Calculated properties

formula & space group & system & method & remark & result & experiment \\
\hline
W-Mo-Ir-Cu compound W₃MoIr₂Cu₂ & Pm & +1.5% (010) biaxial strain & r²SCAN & - & volume 15 Å³/atom & - \\
Ge₇Ni₈Si & Pm & +2.4% equibiaxial strain in (001), other strain components zero & PBEsol & - & energy relative to the unstrained cell 16.01 meV/atom; mean in-plane stress, positive in tension 8.031 GPa & - \\
aluminum gallium nitride (AlGa₂N₃) & Cc & under uniaxial strain of -0.5% in the [100] direction & PBE & - & volume 11 Å³/atom & - \\
BST50 & P4mm & - & PBE+U & doubtful & hole mass (harmonic mean over directions) 1.248 m_e & - \\
Co3NiSi8 & C2/m & +1% biaxial strain in the (001) plane & GFN1-xTB (tight binding) & - & energy relative to the unstrained cell 1.375 meV/atom; mean in-plane stress, positive in tension 1.528 GPa & - \\
cubic perovskite SrFeO3 & Pm-3m & spins ferromagnetic & PBE & - & calculated band gap 0.0 eV & SrFeO3 (Pm-3m): band gap 0.0 eV (film, ellipsometry) \\
Mo-Pt-Ni-Al compound MoPtNiAl₃ & Amm2 & under uniaxial strain of +2.4% in the [100] direction & r²SCAN & - & longest distance from Mo to its first shell of neighbours 2.942 Å; mean transverse strain -0.834 % & - \\
LiPb2LaTi4O12 & I4/mmm & - & PBEsol & doubtful: it includes the strain energy of another functional's geometry & formation energy -2.7 eV/atom & - \\
TiHf2NbO8 & Pmmm & - & SevenNet-0 (machine-learned potential) & - & bulk modulus 206 GPa & - \\
magnesium silicon nitride & R-3m & - & PBEsol & - & volume 8 Å³/atom & - \\
half-Heusler PdSnZr & - & - & PBE & - & volume 22 Å³/atom & volume 21.05 Å³/atom (diffraction) \\
barium zirconium titanium oxide (Ba₂ZrTiO₆) & P4/mmm & +2% (110) biaxial strain & rigid-ion Morse (force field) & - & volume 14 Å³/atom & - \\
MnNiP2S6 & C2 & -2.4% biaxial strain in the (001) plane & rev-vdW-DF2 & - & volume 18 Å³/atom & - \\
thortveitite-type In2Ge2O7 & C2/m & -1% uniaxial strain along [010] & rev-vdW-DF2 & doubtful & hole mass (harmonic mean over directions) 1.236 m_e & - \\
AlKO₄Si & P31c & - & PBEsol & - & electron effective mass 0.48 m_e & - \\
S₃SeSn₂ & - & 2D form & PBEsol & doubtful & electron affinity 5.2 eV & - \\